Computed values

According to r²SCAN, Ba8Nb7O24 (No. 156) has a mean atomic volume of 14.5 A^3/atom. According to DFT-LDA, Ac4GeTe3 (No. 65) has a mean atomic volume of 34.9 A^3/atom. At the GGA-PBEsol level, Ta2GaN (No. 194) shows a mean atomic volume of 13.4 A^3/atom. According to r2SCAN+rVV10, BiInTe (P-3m1) has a mean atomic volume of 36.6 A^3/atom. According to r2SCAN+rVV10, AgAl3As2Te2 (No. 35) has a mean atomic volume of 26.2 A^3/atom. At the optB86b-vdW level, As2TeSe2 (R-3m) shows a mean atomic volume of 24.5 A^3/atom. According to r²SCAN, Er2Ni2In (No. 127) has a mean atomic volume of 19.1 A^3/atom. At the HSE level, Ag2CuSbS4 (No. 82) shows a mean atomic volume of 22.8 A^3/atom. At the r²SCAN level, Sc3Hf3N5 (No. 8) shows a mean atomic volume of 12.6 A^3/atom. At the r²SCAN level, Ce3GeO8 (No. 121) shows a mean atomic volume of 13.1 A^3/atom. At the r²SCAN level, Y(CO3)2 (No. 122) shows a mean atomic volume of 11.5 A^3/atom. According to GGA-PBEsol, ScGaO3 (C2/m) has a mean atomic volume of 11.7 A^3/atom. According to r²SCAN, Ta2Be3Al (No. 194) has a mean atomic volume of 12.5 A^3/atom. According to r²SCAN, LaGa6 (P4/nbm) has a mean atomic volume of 20.3 A^3/atom. According to r²SCAN, LuPa2O6 (Immm) has a mean atomic volume of 13.0 A^3/atom. At the r2SCAN+rVV10 level, CsNd2Ag3Te5 (No. 63) shows a mean atomic volume of 31.9 A^3/atom. When it is measured, the volume is 31.85 Å³/atom (293 K, diffraction). At the r²SCAN level, Cu8Ga7MoO16 (No. 1) shows a mean atomic volume of 11.8 A^3/atom. According to r2SCAN+rVV10, V2MoO8 (No. 35) has a mean atomic volume of 12.9 A^3/atom. As measured, V2MoO8 (Cmm2) has a volume of 13.18 Å³/atom (diffraction). According to r²SCAN, DyPd2Sn (Fm-3m) has a mean atomic volume of 19.1 A^3/atom. In experiments on DyPd2Sn (Fm-3m), the volume is 18.97 Å³/atom (diffraction). According to HSE06+D3, Bi2Ti4O11 (C2/m) has a mean atomic volume of 11.8 A^3/atom. In experiments on it, the volume is 12.24 Å³/atom (diffraction). At the r²SCAN level, Na2TlGdCl6 (P21) shows a mean atomic volume of 27.4 A^3/atom. According to r²SCAN, NaCuTe2 (No. 129) has a mean atomic volume of 25.9 A^3/atom. According to r²SCAN, TiTaB4 (P6/mmm) has a mean atomic volume of 8.8 A^3/atom. At the r²SCAN level, BiAs (No. 160) shows a mean atomic volume of 28.6 A^3/atom.